## magnesium zirconium nitride MgZr3N (No. 47)
r2SCAN+rVV10 results
ΔEf: -0.8 eV atom⁻¹

## magnesium copper tin telluride MgCu2SnTe4 (No. 111)
MS-PBEl results
ΔEf: -0.3 eV atom⁻¹

## BaSrScAsO6 (F-43m)
MACE-MPA-0 (machine-learned potential) results
ΔEf: -2.7 eV atom⁻¹

## tantalum zirconium carbide TaZrC (No. 157)
r2SCAN results
ΔEf: -0.6 eV atom⁻¹

## SrLaPt2Zn2 (P-3m1)
r2SCAN results
ΔEf: -0.9 eV atom⁻¹

## HfPt2S6 (C2/m)
r2SCAN results
remark: doubtful: it includes the strain energy of another functional's geometry
ΔEf: -0.9 eV atom⁻¹

## lithium zinc chloride LiZnCl3 (No. 36)
r2SCAN+D3(BJ) results
ΔEf: -1.7 eV atom⁻¹

## BiClS (No. 156)
r2SCAN+D3(BJ) results
ΔEf: -0.8 eV atom⁻¹
expt.: BiClS (Pnma): formation enthalpy = -207.5 kJ/mol (powder, 298 K, decomposition pressure measurements)